{"formula": "tetragonal intermetallic InBi", "sg": "I4/m, tetragonal", "xc": "GGA-PBEsol", "calculated band gap [eV]": 0.00}
{"formula": "PtTe", "sg": "P63/mmc", "xc": "HSEsol", "calculated band gap [eV]": 0.00, "expt.": "PtTe (orthorhombic): band gap 0 eV (a metal, no gap)"}
{"formula": "Ti2FeCo9", "sg": "P4/mmm", "xc": "r²SCAN", "remark": "doubtful", "calculated band gap [eV]": 0.00}
{"formula": "Sc4ZrFe5", "sg": "P4/mmm", "case": "at 6 GPa", "xc": "PBEsol+DMFT", "calculated band gap [eV]": 0.00}
{"formula": "rhombohedral HfSTe", "sg": "R-3m, rhombohedral", "case": "P = 2 GPa", "xc": "SCAN+rVV10", "calculated band gap [eV]": 0.00}
{"formula": "tetragonal intermetallic Ti2Cu3", "sg": "I4/mmm, tetragonal", "case": "+1.5% shear deformation between [001] and [100]", "xc": "HSE", "calculated band gap [eV]": 0.00}
{"formula": "rhombohedral yttrium rhodium hydride YRhH6", "sg": "R-3m, rhombohedral", "case": "under uniaxial strain of -2% in the [0001] direction", "xc": "HSE", "calculated band gap [eV]": 1.98}
{"formula": "monoclinic Mo3S4Se2", "sg": "Cm, monoclinic", "case": "(001) plane strained biaxially by +3%, remaining dimensions unchanged", "xc": "rev-vdW-DF2", "calculated band gap [eV]": 0.73}
{"formula": "orthorhombic scandium gold tin sulfide ScAuSnS4", "sg": "Imma, orthorhombic", "xc": "GGA-PBEsol", "calculated band gap [eV]": 0.00}
{"formula": "D8m Mo5Si3", "xc": "LDA", "calculated band gap [eV]": 0.00, "expt.": "band gap 0 eV (metallic, no gap)"}
{"formula": "trigonal Hf3S5Te", "sg": "P31m, trigonal", "xc": "HSE06+D3(BJ)", "calculated band gap [eV]": 1.49}
{"formula": "gamma-MoC", "case": "(0001) plane strained biaxially by +1.5%, remaining dimensions unchanged", "xc": "GGA-PBEsol", "calculated band gap [eV]": 0.00, "expt.": "unstrained MoC (phase not stated): band gap 0 eV (a metal, no gap)"}
{"formula": "Au2TaSe", "sg": "R-3m", "xc": "HSE", "calculated band gap [eV]": 0.00}
{"formula": "Cd6TiO8", "sg": "Fm-3m", "case": "at 4 GPa", "xc": "LC-ωPBE", "calculated band gap [eV]": 6.99}
{"formula": "BaPd4O8", "sg": "R-3m", "xc": "HSE", "remark": "doubtful: a missing or small moment may come from starting with too little spin, or none", "calculated band gap [eV]": 0.00}
{"formula": "monoclinic CuGeO3", "sg": "P21/c, monoclinic", "case": "(001) biaxial strain, ε = +3%", "xc": "GGA-PBEsol", "calculated band gap [eV]": 0.00, "expt.": "unstrained CuGeO3 (orthorhombic chain germanate, Pmma): band gap 3.5 eV (optical absorption)"}
{"formula": "PtRhNiAl3", "sg": "I4/mmm", "xc": "AM05", "calculated band gap [eV]": 0.00}
{"formula": "orthorhombic Au2SrGeTe4", "sg": "I222, orthorhombic", "xc": "EV93", "calculated band gap [eV]": 0.00}
{"formula": "Ba2CdZnO2S2", "sg": "P3m1", "xc": "r2SCAN+rVV10", "calculated band gap [eV]": 2.59}
{"formula": "hexagonal aluminum silver gold oxide Al2AgAuO4", "sg": "P-6m2, hexagonal", "xc": "HSE12s", "calculated band gap [eV]": 1.65}
{"formula": "orthorhombic intermetallic TaNb2MoW12", "sg": "Fmmm, orthorhombic", "case": "P = 16 GPa", "xc": "r2SCAN+SOC", "calculated band gap [eV]": 0.00}
{"formula": "orthorhombic intermetallic LuCo2In", "sg": "Pmma, orthorhombic", "xc": "r²SCAN", "calculated band gap [eV]": 0.00}
{"formula": "hexagonal lead hafnium oxide PbHfO3", "sg": "P63/mmc, hexagonal", "xc": "DD-PBE0", "calculated band gap [eV]": 4.24, "expt.": "PbHfO3 (perovskite, Pbam): band gap 3.4 eV (optical measurement)"}
{"formula": "tetragonal gadolinium molybdenum oxide Gd2MoO6", "sg": "I-42m, tetragonal", "case": "P = 16 GPa", "xc": "r²SCAN", "calculated band gap [eV]": 3.34, "expt.": "Gd2MoO6 (C2/c) at ambient pressure: band gap 3.28 eV (powder, absorption edge from reflection spectrum)"}